Formula, Symmetry, System, Theory, Remark, Cell volume per atom [Å³ per atom], lab value
Si3Sn, #166, +3% (0001) biaxial strain, GFN1-xTB (tight binding), -, 25.2, -
PbSe5Zn4, #44, -, DFT (r2SCAN), -, 25.3, -
KLaSe2, P63/mmc, -, SevenNet-0 (machine-learned potential), -, 33.0, -
FeLaMnSi2, #119, -, DFT-PBEsol, -, 16.2, -
HfMoZr, #107, -, r2SCAN+rVV10, -, 19.9, -
Be4O3S, #38, -1% (001) biaxial strain, DFT-PBEsol, -, 8.7, -
OSrTeZn, #186, +1.5% (10-10) biaxial strain, DFT-PBEsol, -, 23.2, -
silver tetrathiophosphate, #31, +1% (001) biaxial strain, CHGNet 0.3.0 (machine-learned potential), -, 22.3, unstrained Ag3PS4 (Pmn21): volume = 21.32 Å³/atom (diffraction)
Ba3S4Sr, #123, -, hybrid DFT (HSE06), -, 31.6, -
InMnPd2, #225, under 5 GPa, PET-OMat-S (machine-learned potential), -, 15.9, -
MgSnSe2, P-3m1, -, PET-OMAD-S (machine-learned potential), -, 23.7, -
Pb2S3Se, #6, -, hybrid DFT (HSE06), -, 28.9, -
BeTe3Zn2, #156, under 1 GPa, HSEsol, -, 25.5, -
Br4Cs2Pb, #12, +1% (010) biaxial strain, r2SCAN+rVV10, -, 39.2, -
AlCNZr3, #164, -, PET-OMAD-S (machine-learned potential), -, 15.1, -
Cd3MgS3Se, #156, -, AM05, -, 25.4, -
molybdenum phosphide, #187, +3% (11-20) biaxial strain, hybrid DFT (HSE06), -, 14.6, unstrained MoP (P-6m2): volume = 14.35 Å³/atom (diffraction)
Ir6NbTi, #123, -, OFR2, -, 14.4, -
D022 Pd3Ta, -, -, PET-OMAD-S (machine-learned potential), -, 14.9, volume = 15.01 Å³/atom (diffraction)
GeSiO4, Cmmm, -2% biaxial strain in the (001) plane, DFT-PBEsol, -, 8.4, -
ScNiSi, P-62m, -, PET-OMat-S (machine-learned potential), -, 14.7, ScNiSi (Pnma): volume = 14.81 Å³/atom (diffraction)
magnesium telluride, #160, +0.5% (0001) biaxial strain, mBEEF, -, 34.0, unstrained MgTe (P63mc): volume = 33.00 Å³/atom (diffraction)
Al3N4Sc, #38, -, MACE-MPA-0 (machine-learned potential), -, 11.6, -
LaSbSi2, #123, -, TM, -, 21.6, -
NiSc2Zn, #123, -, hybrid DFT (HSE06), -, 17.2, -
CdTe2Zn, #31, -, PET-MAD-S 1.6 (machine-learned potential), -, 31.7, -
CTe2, Pa-3, at 6 GPa, HSE06+D3(BJ), -, 24.3, -
CdNbPt2, #123, -, optB88-vdW, -, 17.1, -
NScZr, #187, -, hybrid DFT (HSE06), -, 15.8, -
AlBNP, #26, +1% (001) biaxial strain, DFT-PBEsol, -, 11.7, -
Mg5Te6Zn, #162, -, r2SCAN+SOC, -, 25.9, -
Zr2CuZn, P4/mmm, -, SevenNet-0 (machine-learned potential), doubtful: it relaxed to a cell whose proportions differ from the given one's by over 8%, 18.1, -